Calculated properties

formula & symmetry & case & theory & result \\
\hline
Ti12Zr6O & R-3m & - & r²SCAN & net spin moment 0.00 μB per atom \\
Cr3Mn2O12 & P21/c & - & r²SCAN+U & modulus of elasticity in shear 27 GPa; tensile modulus 62 GPa \\
Ni3BaAs2 & C2/m & - & r²SCAN & net spin moment 0.00 μB per atom \\
PtAs(0001) surface & P-3m1 & - & r²SCAN & work function φ 4.55 eV \\
GaInAg2S4 & I-4 & - & r²SCAN+rVV10 & elongation of the Wulff polyhedron 1.21; flatness of the Wulff polyhedron 1; dominant facet family's share of the equilibrium crystal shape (ECS) area 52 %; area-weighted mean surface energy from the Wulff construction 0.59 J/m²; energy of formation for a particle 5 nanometres in size -0.479 eV/atom; equilibrium crystal shape (ECS) sphericity Ψ 0.92 \\
Mg3Pd4Si & I4/mmm & - & r²SCAN+rVV10 & net spin moment 0.00 μB per atom \\
Ti4GaN2 & Cmcm & pH: 1 & a Pourbaix diagram (r²SCAN, with tabulated energies of ions and oxides) & Pourbaix decomposition energy at pH 1 and 0.3 V 2.50 eV/atom; atomic fraction lost to dissolution or gas evolution at pH 1 and 0.3 V (excluding O and H) 100 %; volume of oxygen-bearing solid decomposition products relative to the original volume at 0.3 V and pH 1 0.0 \\
ZnBa2As2 & Ibam & - & QSGW with the vertex & Eg (QSGW with vertex corrections) 1.55 eV; Eg^dir (QSGW + vertex) 1.71 eV \\
La4PtSe3 & Cmmm & - & r²SCAN+rVV10 & cell volume per atom 28.2 Å^3/atom \\
Ga2MoO6 & P42/mnm & - & r²SCAN+rVV10 & cell volume per atom 10.2 Å^3/atom \\
ordered Mg0.8Cd0.2Te & P3m1 & indium on the magnesium site & derived from HSE06, and from the study of a defect (r²SCAN+rVV10, against HSE06's band edges, with one trapped carrier's self-interaction removed) & formation energy ΔEf of the ionised In impurity at EF = EC 1.56 eV \\
Al2Fe21B6 & Fm-3m & j: 1.0, double counting: fixed, kelvin: 600 & r²SCAN+DMFT at 600 K with J = 1 eV and a fixed double counting & relative DMFT spectral weight of the magnetic ions at the poorer gap edge (taken as 0 for no gap or a gap set by a wide band) 0.00 % \\